Calculated properties

Within rev-vdW-DF2, Ge5Si (P3m1) (+1.5% biaxial strain in the (11-20) plane) is found to have a calculated band gap of 0.00 eV.

AlCu3 (P-6m2) was studied in GGA-PBE, where its volume equals 12.7 Å³ per atom.

hexagonal vanadium diboride (ε_[112̄0] = -0.75%, uniaxial) was studied in GGA-PBEsol, where its density of states within about 0.2 eV of the Fermi level equals 0.391 states/eV per atom, its mean Fermi velocity equals 5.040 10⁵ m/s, its Drude plasma energy (mean over directions) equals 6.215 eV, its resistivity times mean free path, ρλ (mean over directions) equals 6.967 10⁻¹⁶ Ω m², its energy relative to the unstrained cell equals 0.863 meV/atom and its uniaxial stress, positive in tension equals -4.988 GPa.

Within PET-OMAD-S (machine-learned potential), TiRu₂Nb (Fm3̄m) is found to have a shear modulus (Hill average) of 71.28 GPa, a Young's modulus (Hill average) of 193.4 GPa, an elastic constant C11 of 305.7 GPa, an elastic constant C12 of 184.2 GPa, an elastic constant C44 of 79.30 GPa and a Poisson's ratio (Hill average) of 0.356.

antifluorite sodium oxide (ε_[001] = -3%, uniaxial) was studied in PET-OMAD-S (machine-learned potential), where its volume equals 13.9 Å³ per atom. Experimentally, unstrained Na2O (Fm-3m) has a volume of 14.25 Å³/atom (diffraction).

zinc-blende gallium phosphide (F4̄3m) (+0.75% (001) biaxial strain) was studied in GGA-PBEsol, where its hole mass (harmonic mean over directions) equals 0.200 m_e, its shear modulus (Hill average) equals 52.31 GPa, its Young's modulus (Hill average) equals 129.3 GPa, its energy relative to the unstrained cell equals 0.950 meV/atom and its mean in-plane stress, positive in tension equals 1.034 GPa. In the lab, unstrained GaP (F-43m) shows a hole mass of 0.6 m_e (weighted average) and a shear modulus of 56.5 GPa. In the lab, unstrained GaP (zincblende, F-43m) shows a Young's modulus of 142.9 GPa (isotropic polycrystal average).

CsCl-type MgLi was studied in LDA, where its formation energy equals -0.07 eV per atom.

zinc-blende aluminum phosphide was studied in PET-OMat-S (machine-learned potential), where its volume equals 20.9 Å³ per atom.

Ag₂NaSb (Fm3̄m) was studied in HSEsol, where its calculated band gap equals 0.00 eV.

Within GGA-PBEsol, BeLiAs (P4/nmm) is found to have a density of 3.550 g/cm³, a mean distance to the nearest neighbour of 2.424 Å, a lattice constant a of 3.717 Å, a lattice constant c of 6.152 Å and a mean distance from the As site to its 4 nearest neighbours of 2.319 Å. As measured, BeLiAs (P4/nmm) has a density of 3.41 g/cm³ (ZrSiS type, single crystal) and a = 3.749, c = 6.219 Å (ZrSiS type, single crystal, X-ray diffraction).

Within PBE+SOC, AuCu3-type In₃Y is found to have a density of states within about 0.2 eV of the Fermi level of 0.451 states/eV per atom and a mean Fermi velocity of 6.985 10⁵ m/s.

VTaN₂ (P6̄m2) was studied in r²SCAN (remark: without LO-TO splitting), where its highest zone-center phonon frequency equals 655 cm⁻¹.

Cs2TeI6 (Fm-3m) (+1.6% biaxial strain in the (001) plane) was studied in GGA-PBEsol, where its energy relative to the unstrained cell equals 0.940 meV/atom and its mean in-plane stress, positive in tension equals 0.219 GPa.

wurtzite CdSe (P63mc) (at 1.5 GPa) was studied in Stillinger-Weber (force field), where its volume equals 26.9 Å³ per atom. Experiment gives CdSe (P63mc) at ambient pressure a volume of 28.05 Å³/atom (diffraction).

Within PBEsol+D3(BJ), Al₂GaP₂As (P3m1) (+1% (0001) biaxial strain) is found to have a calculated smallest direct gap of 1.554 eV.

PtK2 (Fm-3m) was studied in GGA-PBEsol, where its volume equals 35.0 Å³ per atom.

Within GGA-PBEsol, ScAg2 (I4/mmm) is found to have a density of states within about 0.2 eV of the Fermi level of 0.392 states/eV per atom, a mean Fermi velocity of 5.204 10⁵ m/s, a Drude plasma energy (mean over directions) of 4.389 eV, a Drude plasma energy (in the basal plane) of 4.516 eV, a Drude plasma energy (along c) of 4.124 eV and a resistivity times mean free path, ρλ (mean over directions) of 15.84 10⁻¹⁶ Ω m².

Within PBE+D3(BJ), B1 barium sulfide is found to have a mean electron effective mass of 0.43 electron masses.

wurtzite zinc oxide (P6₃mc) (+2.4% (0001) biaxial strain) was studied in GGA-PBEsol (remark: without LO-TO splitting), where its highest zone-center phonon frequency equals 509 cm⁻¹. Measurements on ZnO (P63mc) find a highest zone-centre phonon of 552 cm⁻¹ (the silent B1 mode, at 10 K, by inelastic neutron scattering, on a single crystal).

Sr₂PI (R3̄m) (constrained to the Ca₂PI lattice) was studied in LDA, where its calculated smallest direct gap equals 0.869 eV.

Within PET-OMAD-S (machine-learned potential), AlIn₂N₃ (P3̄m1) (remark: without LO-TO splitting) is found to have a highest zone-center phonon frequency of 591 cm⁻¹.

ceria (CeO₂) (Fm3̄m) was studied in MS2, where its volume equals 13.2 Å³ per atom. Measurements on CeO2 (Fm-3m) find a volume of 13.18 Å³/atom (298 K, diffraction).

Pd₃Sc (Pm3̄m) (constrained to the YPd₃ lattice) was studied in PET-OMAD-S (machine-learned potential), where its longitudinal speed of sound in a polycrystal equals 4.327 km/s, its transverse speed of sound in a polycrystal equals 2.281 km/s and its elastic Debye temperature equals 297.2 K.

Within GGA-PBEsol, ordered Al₀.₇₅Ga₀.₂₅As (P4̄3m) is found to have a longitudinal speed of sound in a polycrystal of 5.529 km/s, a transverse speed of sound in a polycrystal of 3.132 km/s and an elastic Debye temperature of 365.3 K.